Calculated properties

Na2PdGeO4 (P4/nmm) (spin-unpolarized) was studied in r²SCAN, where its shear modulus equals 39 GPa and its Young's modulus equals 102 GPa.
Within PBEsol+DMFT at 600 K, paramagnetic, Cu2TcCl6 (R-3) (double counting: following, kelvin: 600) is found to have a paramagnet's gap by DMFT of 1.3 eV, a paramagnet's largest lasting local moment along one axis by DMFT of 2.8 μB and a largest instantaneous local moment along one axis by DMFT of 3.00 μB.
AsCl9 (C2/c) was studied in r²SCAN+D3, where its volume equals 30.2 Å³/atom.
RbIF8 (I4mm) was studied in r²SCAN, where its volume equals 15.6 Å³/atom.
Fe5TiNbO12 (R3) was studied in r²SCAN+rVV10, where its formation energy equals -2.17 eV/atom.
As measured, BaMg2Bi2 (P-3m1) has a volume of 33.63 Å³/atom (diffraction). BaMg2Bi2 (P-3m1) was studied in r²SCAN+rVV10, where its volume equals 33.8 Å³/atom.
In the lab, Sr2NBr (R-3m) shows a volume of 24.37 Å³/atom (diffraction). strontium nitride bromide (Sr2NBr) (R-3m) was studied in r²SCAN+rVV10, where its volume equals 24.1 Å³/atom.
BaSrTe2 (Fm-3m) was studied in GGA-PBE, where its volume equals 36.1 Å³/atom.
Within HSE, Rb2NaLuF6 (Fm-3m) is found to have a calculated band gap of 8.50 eV.
Within r²SCAN, Rh2Pt6B (P63/mmc) is found to have a largest atomic moment of 0.20 μB, a magnetisation of 0.10 T, a size of the spin polarisation at Fermi level of 7 % and a lead of parallel spins over the best other order of 0.0 meV per magnetic atom.
AlP (Pbca) was studied in r²SCAN, where its volume equals 21.5 Å³/atom.
Within r²SCAN, ThCo3Cu2 (Amm2) is found to have a net magnetic moment of 0.00 μB/atom.
La3Fe5O12 (R3) was studied in r²SCAN, where its largest atomic moment equals 3.85 μB, its magnetisation equals 0.25 T and its lead of parallel spins over the best other order equals -290 meV per magnetic atom.
Within r²SCAN, KLiNiP2 (Cmcm) is found to have a calculated band gap of 0.35 eV.
YNi2Si (Pnma) was studied in r²SCAN, where its net magnetic moment equals 0.00 μB/atom.
LiCoH3 (Pm-3m) was studied in r²SCAN, where its density equals 3.42 g/cm³, its cohesive energy equals 2.90 eV/atom and its states at Fermi level equals 0.06 per eV per atom.
sodium hexafluoroindate (Na3InF6) (Fm-3m) was studied in HSE, where its volume equals 15.2 Å³/atom.
Within PBE0, lithium hexafluorosilicate (Li2SiF6) (P312) is found to have a volume of 10.0 Å³/atom.
In the lab, CaS (Fm-3m) shows a formation enthalpy of -482 kJ/mol (cubic). Within r²SCAN, rocksalt calcium sulfide is found to have a formation energy of -2.46 eV/atom.
KAs2Te (Pnma) was studied in HSE, where its calculated least direct gap equals 1.51 eV.
Within HSE, BiCuO2 (P4/nmm) is found to have a calculated band gap of 1.48 eV.
Within r²SCAN, Rb4Ni3RhO8 (Amm2) (remark: the magnetic order is undecided) is found to have a net magnetic moment of 0.00 μB/atom.
Cs2UO4 (I4/mmm) (no spin) was studied in r²SCAN+rVV10, where its volume equals 20.2 Å³/atom.
Within r²SCAN, Pa2Ru3Os3B4 (P6/mmm) (remark: the magnetic order is undecided) is found to have a largest atomic moment of 0.41 μB, a magnetisation of 0.08 T, a size of the spin polarisation at Fermi level of 24 % and a lead of parallel spins over the best other order of 1 meV per magnetic atom.